How well do first-principles methods describe Pr(NO3)3·6H2O (P-1)?

Volume: experiment: 10.11 Å³/atom (100 K, diffraction) | calculated: r2SCAN+rVV10 9.66 Å³/atom
Formation energy: experiment: -731.05 kcal/mol for Pr(NO3)3(H2O)6, or -1.0226 eV/atom (formation enthalpy, single crystal, 298 K) | calculated: r2SCAN+rVV10 -1.091 eV/atom